formula; symmetry; experiment; method; minimum direct band gap (QSGW) [eV]
Cd3SiO5; P4/nmm; -; QSGW; 4.22
ordered Sb2Se1.5S1.5; No. 26; Sb2Se1.5S1.5 (alloy, Pnma): band gap 1.33 eV (nanostructure, optical absorption); QSGW; 1.82
zincblende MgO; -; MgO (magnesia, Fm-3m): band gap 7.8 eV; QSGW; 8.44
wurtzite-derived MoZn3N4; -; -; QSGW; 4.10
sinhalite (AlMgBO4); -; -; QSGW; 11.58
chalcopyrite MgSiP2; -; band gap 2.34 eV (chalcopyrite, UV-vis-NIR transmittance); QSGW; 2.61
cubic Sc2O3; Ia-3; band gap 6.0 eV (approximate); QSGW; 7.87